Computed values

KTaAs2 [I-42d, No. 122] was studied in HSE06, where its calculated band gap Eg equals 1.05 eV. Nb2Pd [Fmmm] was studied in r2SCAN+rVV10, where its calculated band gap Eg equals 0.00 eV. Within HISS, LaScNi2Sn2 [P-3m1, No. 164] (under +0.75% shear between [11-20] and [0001]) is found to have a calculated band gap Eg of 0.00 eV. Y3PtZn2 [P4/mmm, No. 123] was studied in BEEF-vdW, where its calculated band gap Eg equals 0.00 eV. AgCuBi [F-43m, No. 216] was studied in HSE06, where its calculated band gap Eg equals 0.00 eV. Within HSE06, Ti3Ru2Ga [P4/mmm] is found to have a calculated band gap Eg of 0.00 eV. Within HSE06, BeZnGe2Bi4 [I-4, No. 82] is found to have a calculated band gap Eg of 0.00 eV. BaSrCu3O5 [Amm2, No. 38] ((001) biaxial strain, ε = -2%) was studied in HSE06, where its calculated band gap Eg equals 0.00 eV. Ta2W3CN4 [P-6m2, No. 187] was studied in HSE06, where its calculated band gap Eg equals 0.00 eV. Ba5Se4Te [Immm, No. 71] was studied in r²SCAN, where its calculated band gap Eg equals 2.19 eV. Within HSE06, Cs4ZnP2 [R-3m, No. 166] is found to have a calculated band gap Eg of 1.49 eV. Ru2Ni2GeSi [P4mm] (on the lattice of Pt2Ni2GeSi) was studied in HSE06, where its calculated band gap Eg equals 0.00 eV. SrMg2In3Pd2 [Cm] was studied in optB88-vdW, where its calculated band gap Eg equals 0.00 eV. Within rev-vdW-DF2, Pb3CdSnTe5 [R3m, No. 160] is found to have a calculated band gap Eg of 0.30 eV. Within PBE0, In5P3As2 [I-4m2] is found to have a calculated band gap Eg of 1.36 eV. Measurements on In5P3As2 (alloy, F-43m) find a band gap of 0.93 eV (film, 4 K, photoluminescence). Within revM11, Ba2HfSe4 [I4/mmm, No. 139] is found to have a calculated band gap Eg of 5.72 eV. Within HSE06, RaAlO6I [P312, No. 149] is found to have a calculated band gap Eg of 4.55 eV. La2AgZn3 [Cm, No. 8] was studied in HSE06, where its calculated band gap Eg equals 0.00 eV. InTaO4 [Cmmm, No. 65] was studied in WC, where its calculated band gap Eg equals 2.47 eV. Within TPSSh, r-BN [R3m] (+1.5% uniaxial strain along [11-20]) is found to have a calculated band gap Eg of 4.93 eV. Experimentally, unstrained BN (3-layer polytype, R3m) has an optical gap of 5.95 eV (8 K, micro-photoluminescence). Within r²SCAN, Sn3Ge3Si4 [R3m, No. 160] is found to have a calculated band gap Eg of 0.00 eV. Within PBEsol+SOC, Mn2AlB2 MAB phase [Cmmm] (+2% uniaxial strain along [100]) is found to have a calculated band gap Eg of 0.00 eV. When unstrained Mn2AlB2 (Cmmm) is measured, the band gap is 0 eV (metallic, no gap). Within HSE06, GdCo2Ge2 [I4/mmm] (remark: not the ground state; doubtful: the cell isn't fully relaxed) is found to have a calculated band gap Eg of 0.00 eV. BaCd2Pb3S6 [C2/m] was studied in LDA, where its calculated band gap Eg equals 0.89 eV. ZrS2Br2 [C2/m, No. 12] ((001) biaxial strain, ε = +2%) was studied in PBE0-1/3, where its calculated band gap Eg equals 3.67 eV. MgTe [R3m, No. 160] was studied in r2SCAN+rVV10, where its calculated band gap Eg equals 3.07 eV. In the lab, MgTe (phase not stated) shows a band gap of 3.5 eV (approximate value). Within HSE06, HfAg2 [P4/nmm] (at 2.5 GPa) is found to have a calculated band gap Eg of 0.00 eV. Cd3HgTe4 [R3m] (at 1 GPa) was studied in r2SCAN+SOC, where its calculated band gap Eg equals 0.34 eV. In experiments on Cd0.75Hg0.25Te (alloy, F-43m), the optical gap is 1.03 eV (film, electrodeposited, annealed at 300 C, optical absorption). Ag4Al [C2/m, No. 12] was studied in HSE06, where its calculated band gap Eg equals 0.00 eV. BaPt4Ga [F-43m, No. 216] was studied in HSE12s+SOC, where its calculated band gap Eg equals 0.00 eV. Within HSE06, ZrAuZn4 [P6/mmm, No. 191] ((11-20) biaxial strain, ε = +0.8%) is found to have a calculated band gap Eg of 0.00 eV. Within PBEsol+SOC, AgTaCl6 [R-3, No. 148] ((0001) biaxial strain, ε = +1.5%) is found to have a calculated band gap Eg of 1.98 eV.